Computed values

Compound, Symmetry, System, Functional, Remark, Result, experiment
Ca6Cu6BiP5, P-62m, -, r2SCANh, -, calculated energy band gap 0.46 eV, -
orthorhombic HfSnO4, "P2_12_12, orthorhombic", -, r2SCAN+rVV10, -, shear modulus of elasticity 79 GPa; tensile modulus 209 GPa, -
monoclinic thorium tritelluride (ThTe3), "P2_1/m, monoclinic", (001) facet, r2SCAN+D4, -, ionization energy 5.83 eV, -
trigonal CaMnTeO6 (0001) surface, "P312, trigonal", -, r2SCAN+U, -, ionization energy 5.05 eV, -
orthorhombic PtSiS, "Pca2_1, orthorhombic", -, r²SCAN, -, crystal density 8.65 g/cm^3; ΔE vs. competing phases -69 meV atom⁻¹; cohesive energy 5.25 eV/atom, -
monoclinic Sn3Ge5S12, "P2_1, monoclinic", -, r²SCAN, -, compression modulus 13 GPa, -
x-dicalcium silicate, "P2_1/c, monoclinic", -, r²SCAN, -, elongation of the Wulff polyhedron 1.07; degree of flatness of the equilibrium particle shape 1.1; percentage of total facet area from the dominant form in the equilibrium morphology 25 %; mean specific surface energy of the Wulff polyhedron 1.02 J/m^2; ΔE_f (5 nm particle) -3.195 eV/atom; equilibrium crystal shape (ECS) sphericity Ψ 0.93, -
In8Ga3N11, P21, -, r²SCAN, -, compression modulus 153 GPa, -
monoclinic Cs2GeTe3, "C2/m, monoclinic", -, r²SCAN, -, crystal density 4.07 g/cm^3; ΔE vs. competing phases 65 meV atom⁻¹; cohesive energy 2.77 eV/atom, -
CsLa8Au2Ge2As5Te2, P-3m1, -, r2SCAN+rVV10, -, surface energy γ of the lowest-energy face in its most stable termination 0.48 J/m^2; work function Φ for the most stable facet and termination 0.93 eV, -
GaBAs2, I-42d, (102) surface, r²SCAN, -, E_surf 0.89 J/m^2, -
rhombohedral gallium(II) sulfide (GaS), "R3m, rhombohedral", -, HSE06, -, calculated smallest valence-to-conduction band separation at the same k-point 2.85 eV; calculated band gap including spin-orbit coupling 2.59 eV, "GaS (3-layer polytype, R3m): band gap = 2.53 eV (nanostructure, optical); GaS (P63/mmc): smallest direct gap = 2.8 eV (298 K, approximate one-photon absorption edge)"
LiNi2Ge2, P-3m1, "(11-20) surface, no spin", r²SCAN, -, E_surf 1.00 J/m^2, -
Ca7GdF16, P-6m2, -, r²SCAN, -, calculated energy band gap 0.00 eV, -
triclinic Sc10C3O8, "P-1, triclinic", -, r²SCAN, -, compression modulus 168 GPa, -
orthorhombic Ca2CdO3, "Fddd, orthorhombic", -, r²SCAN, -, shear modulus of elasticity 67 GPa; tensile modulus 171 GPa, -
rhombohedral mercury titanate (HgTiO3), "R3c, rhombohedral", -, HSE06, -, ΔH_f -1.94 eV/atom, -
hexagonal Zr6ZnSb2, "P-62m, hexagonal", -, r²SCAN, -, net magnetization 0.00 μB/atom, -
rhombohedral IrAg12Au7Zn8, "R3m, rhombohedral", -, r²SCAN, -, volume 16.4 Å3/atom, -
monoclinic AgCr2F7 (100) surface, "C2/c, monoclinic", -, r²SCAN, may be polar, E_surf 1.21 J/m^2, -
triclinic Mg2FeRu3Os2Si8, "P-1, triclinic", -, HSE06, -, calculated band gap including spin-orbit coupling 0.84 eV, -
rhombohedral MgCdTeSe (01-18) surface, "R3m, rhombohedral", -, r2SCAN+rVV10, -, E_surf 0.43 J/m^2, -
rhombohedral MgAl10O16, "R3m, rhombohedral", -, r²SCAN, -, ΔH_f -3.27 eV/atom, -
trigonal GeAs4Te7, "P-3m1, trigonal", -, r2SCAN+rVV10, -, volume 27.9 Å3/atom, -